* Fe2PtAu [P4/mmm]: r²SCAN cell volume per atom 14.4 Å3/atom
* InCrF5 [Immm]: r²SCAN+U cell volume per atom 15.2 Å3/atom
* BaSn2 [Fd-3m]: r²SCAN cell volume per atom 32.1 Å3/atom [experiment: BaSn2 (P-3m1): volume = 34.65 Å³/atom (293 K, diffraction)]
* ErIBr2 [C2/m]: r²SCAN+rVV10 cell volume per atom 36.4 Å3/atom
* CaPd6Zn5 [Cmmm]: r²SCAN cell volume per atom 15.0 Å3/atom
* NaSr3RuO6 [R-3c]: r²SCAN cell volume per atom 14.0 Å3/atom [experiment: volume = 13.94 Å³/atom (diffraction)]
* Ba2EuUO6 [P21/c]: r²SCAN cell volume per atom 17.0 Å3/atom
* Sc5In2Ga2 [Cmce]: r²SCAN cell volume per atom 22.1 Å3/atom